Simulation summary

With PET-OMat-S (machine-learned potential), we obtain for Sn₃In₅Ni₃Sb (Amm2) a mean atomic volume of 23.0 Å³/atom.

With DFT-PBE, we obtain for ordered Pd₂Ge₀.₅Si₀.₅ (P6̄m2) a mean atomic volume of 14.9 Å³/atom.

With CHGNet 0.3.0 (machine-learned potential), we obtain for orthorhombic NiTiSi (Pnma) (-1% (001) biaxial strain) a mean atomic volume of 13.2 Å³/atom. Experiment gives unstrained NiTiSi (Pnma) a volume of 13.19 Å³/atom (diffraction).

Calculations on Sr3Ru2O7 (I4/mmm) (-4.5% uniaxial strain along [110]) with DFT-PBEsol yield a mean atomic volume of 12.6 Å³/atom. Experiment gives unstrained Sr3Ru2O7 (I4/mmm) a volume of 12.96 Å³/atom (diffraction).

With DFT-PBE, we obtain for Ti₄CaSe₈ (R3̄m) a mean atomic volume of 24.4 Å³/atom.

With PET-OMat-S (machine-learned potential), we obtain for Sn₂SiGe₃ (Imm2) (+0.5% (001) biaxial strain) a mean atomic volume of 27.4 Å³/atom.

Calculations on AlN (aluminum nitride) (Fm3̄m) (uniaxial [111] strain of -1%) with MEAM (force field) yield a mean atomic volume of 8.5 Å³/atom. Experimentally, unstrained AlN (P63mc) has a volume of 10.43 Å³/atom (diffraction).

Calculations on Al₂NiRu (P4/mmm) (+3% (001) biaxial strain) with PET-OMat-S (machine-learned potential) yield a mean atomic volume of 13.4 Å³/atom.

With rev-vdW-DF2, we obtain for NbCrS₂Se₂ (P2/m) (uniaxial [010] strain of +1.2%) a mean atomic volume of 19.7 Å³/atom.

With DFT-PBEsol, we obtain for GaAl4As5 (R3m) (-1% biaxial strain in the (11-20) plane) a mean atomic volume of 22.6 Å³/atom.

Calculations on RuNb (P4/mmm) (uniaxial [110] strain of +0.5%) with DFT-PBEsol yield a mean atomic volume of 15.5 Å³/atom. In experiments on unstrained RuNb (P4/mmm), the volume is 15.21 Å³/atom (diffraction).

With DFT-PBEsol, we obtain for InGaCu₂Se₄ (I4̄) (+2.4% (001) biaxial strain) a mean atomic volume of 23.1 Å³/atom.

Calculations on WMoAl10 (P312) (at 4 GPa) with DFT-PBE yield a mean atomic volume of 14.9 Å³/atom.

Calculations on ordered NbW₀.₅Mo₀.₅ (Pmm2) (+1% (001) biaxial strain) with MACE-MPA-0 (machine-learned potential) yield a mean atomic volume of 17.1 Å³/atom.

With rev-vdW-DF2, we obtain for Sn₈S₃Se₃Te₂ (Pm) (uniaxial [100] strain of -3%) a mean atomic volume of 27.6 Å³/atom.

With DFT (LDA), we obtain for Sn₂AsI (R3̄m) a mean atomic volume of 28.7 Å³/atom.

Calculations on VGe₂Sb (R3m) (+1.2% (0001) biaxial strain) with DFT (LDA) yield a mean atomic volume of 19.1 Å³/atom.

With DFT (LDA), we obtain for ZrAlGeN (P6̄m2) (at 1.5 GPa) a mean atomic volume of 17.1 Å³/atom.

With DFT-PBE, we obtain for Cd5ZnSSe5 (Cm) a mean atomic volume of 28.1 Å³/atom.

With PET-MAD-S 1.6 (machine-learned potential), we obtain for HfSi₂CGe₂ (P3m1) a mean atomic volume of 16.4 Å³/atom.

With DFT-PBEsol, we obtain for Ba2F2ClI (P4mm) a mean atomic volume of 26.2 Å³/atom.

Calculations on NiCoTiSi₆ (I4mm) with CHGNet 0.3.0 (machine-learned potential) yield a mean atomic volume of 14.1 Å³/atom.

Calculations on PbTiO3 (Imma) with MACE-MPA-0 (machine-learned potential) yield a mean atomic volume of 12.6 Å³/atom. Measurements on PbTiO3 (P4mm) find a volume of 12.67 Å³/atom (158 K, diffraction).

Calculations on Ga₂CuInO₄ (P6̄m2) (+1.6% (101̄0) biaxial strain) with DFT-PBEsol yield a mean atomic volume of 12.1 Å³/atom.